First-principles data

Y₄Zr₃O₁₂ (#2), substitutional vanadium impurity at the zirconium site (site 2 of 2), on 1 of 6 sublattice sites by BEEF-vdW -> net magnetic moment of the simulation cell (spin only) 0.999 μ_B, largest atomic spin magnetic moment 0.954 μ_B
Ba₄CuAu₂ (#12) by PET-OMat-S (machine-learned potential) -> GH 8.02 GPa, Young's modulus E in the Hill approximation 21.12 GPa, Γ-point frequency of the computational cell's topmost phonon branch 122.9 cm^-1, νH 0.316, longitudinal sound speed in the polycrystalline material 2.254 km s⁻¹, shear sound speed (polycrystalline) 1.169 km s⁻¹
Ta₂MoGe₂Si₄ (#5), neutral Va_Si center (next to 3 Mo, 5 Si and 2 Ta), 27 atoms per supercell by r2SCAN meta-GGA -> density of electronic states g(E) within roughly 0.4 eV on either side of the Fermi level 0.320 states/eV per atom
double perovskite Ca₂NiWO₆, Mn_Ni center, on 1 of 4 sublattice sites by HSE06 hybrid DFT -> calculated largest gap near EF 2.482 eV, calculated HOMO-LUMO energy gap ΔEHL 2.482 eV, net magnetic moment of the simulation cell (spin only) 11 μ_B, largest atomic spin magnetic moment 4.351 μ_B
CsYMnBr6 (P312), (11-20) surface, 3.5 Å film by r2SCAN+rVV10 -> CBM depth below vacuum 2.88 eV
SrSnS₃ (#63), As_S center (5-fold site), on 1 of 18 sublattice sites by HSE06 hybrid DFT -> calculated largest gap near EF 1.002 eV, calculated HOMO-LUMO energy gap ΔEHL 1.002 eV, net magnetic moment of the simulation cell (spin only) 1 μ_B, largest atomic spin magnetic moment 0.517 μ_B
LaYAsSb(112̄0) slab (#160), 10.8 Å thin film by r2SCAN+SOC -> density of electronic states g(E) within roughly 0.2 eV on either side of the Fermi level 0.272 states/eV per atom
delta-AuSn, Y_Sn center, Y doping level: 25% by r2SCAN meta-GGA -> density of electronic states g(E) within roughly 0.4 eV on either side of the Fermi level 0.407 states/eV per atom
copper indium ditelluride (CuInTe₂) (#31), (100) face, 8.8 Å thin film by HISS+SOC (remark: doubtful: it includes the strain energy of another functional's geometry) -> surface energy σ 0.28 J m⁻²
NbPtNi₄ (#216) by SevenNet-0 (machine-learned potential) -> GH 63.86 GPa, Young's modulus E in the Hill approximation 174.3 GPa, single-crystal elastic constant C11 281.1 GPa, single-crystal elastic constant C12 182.8 GPa, single-crystal elastic constant C44 76.08 GPa, Γ-point frequency of the computational cell's topmost phonon branch 384.5 cm^-1
HfZr₃NbN₅ (#160), neutral Bᵢ center, 30 atoms per supercell by BEEF-vdW -> density of electronic states g(E) within roughly 0.4 eV on either side of the Fermi level 0.313 states/eV per atom
Li₂AuSn₂ (#141) by DFT (PBEsol) -> enthalpy of formation -0.48 eV per atom
CaAs₂ (#11) by DFT (PBEsol) -> enthalpy of formation -0.76 eV per atom
delafossite silver nickel oxide (#166) by r2SCAN meta-GGA -> volume per atom 11.3 Å^3/atom; vs experiment: volume 11.45 Å³/atom (diffraction)
La₂Ag₃CuSn₄ (#115), neutral Sn_Ag center (4-fold site), vs. pure elements, 30 atoms/cell by PET-MAD-S 1.6 (machine-learned potential) -> formation enthalpy 0.62 eV
AgAlO2 (Pna21) by HSE06 hybrid DFT -> calculated lowest direct band-gap energy E_dir 2.604 eV
Sn₂PtS₂Se₄ (#156), neutral Va_Se center (site 3 of 4), vs. pure elements, 63 atoms/cell by r2SCAN+rVV10 -> formation enthalpy 2.44 eV
L12 AuCu₃, Sc_Au center, on 1 of 8 sublattice sites by DFT (PBEsol) -> density of electronic states g(E) within roughly 0.4 eV on either side of the Fermi level 0.314 states/eV per atom
MoReS4 (C2/m), sheet, 2 layers by DFT-LDA -> density of electronic states g(E) within roughly 0.2 eV on either side of the Fermi level 0.436 states/eV per atom
Ga₅Al₂N₇ (#44), As_N center (site 4 of 4), As doping level: 14.3% by r2SCAN meta-GGA -> calculated HOMO-LUMO energy gap ΔEHL 0.000 eV
Au₂ZnAgPd₄In₄ (#8) by DFT (PBEsol) (remark: doubtful: the cell and its end members may not have kept one structure) -> energy relative to the composition-weighted average of AuAgPd₂In₂ and AuZnPd₂In₂ in their P3m1 forms -1.207 meV atom⁻¹
Mg₄Sn₃ (#71) by DFT (PBEsol) -> density of electronic states g(E) within roughly 0.4 eV on either side of the Fermi level 0.408 states/eV per atom
Ba₂Au₄AlGe₃ (#115), Sr_Ba center, Sr doping level: 25% by r2SCAN meta-GGA -> lattice parameter along the a axis 4.551 Å, unit cell dimension c 10.77 Å, average distance from the dopant site to its 16 nearest neighbors 3.476 Å, atomic volume change ΔΩ/Ω0 -1.513 %
magnesia (MgO) (#186), (112̄0) face, 8.1 Å thin film by BLYP -> ionization potential 5.29 eV; vs experiment: MgO (Fm-3m): ionisation energy 9.1 eV (UPS)